{"compound": "2H-GaS", "system": "two-dimensional crystal, 2L", "lab value": "GaS (hexagonal layered, P63/mmc): optical gap = 3.02 eV (few layers, film, 2 layers, UV-visible absorption spectroscopy)", "method": "PBE0@PBE", "theoretical band gap [eV]": 3.50}